With DFT-r2SCAN, we obtain for hexagonal Ce2O3 a lattice constant a of 3.872 Å and a lattice constant c of 6.066 Å. Experimentally, it has a = 3.891, c = 6.059 Å (hexagonal). With DFT-r2SCAN, we obtain for Y5Sn3 (space group P63/mcm) a volume of 28.7 Å^3/atom. Measurements on it find a volume of 28.03 Å³/atom (diffraction). With LAK, we obtain for Ba2Cu3O4Cl2 (space group I4/mmm) a calculated min. direct gap of 1.20 eV. Calculations on rutile MnF2 (space group P4_2/mnm) with r2SCAN+rVV10 yield a volume of 12.9 Å^3/atom. Experiment gives MnF2 (P42/mnm) a volume of 13.11 Å³/atom (diffraction). With DFT (LDA), we obtain for Ti3GeC2 MAX phase a K_0 of 201 GPa. When it is measured, the bulk modulus is 169 GPa (sound velocities). Calculations on Ta2AlC MAX phase (space group P63/mmc) with HSEsol (remark: without LO-TO splitting) yield a highest-frequency Γ mode without LO–TO splitting of 705 cm^-1. Calculations on K3Nb2AsSe11 (space group Cc) (on the r2SCAN+rVV10 structure) with CAM-B3LYP yield a calculated min. direct gap of 4.66 eV. Calculations on monoclinic Cu2GeS3 with r2SCAN+D3 yield a formation energy from the elements of -0.40 eV atom⁻¹. As measured, it has a formation enthalpy of -213.7 kJ/mol (298 K, EMF with Cu4RbCl3I2 solid electrolyte).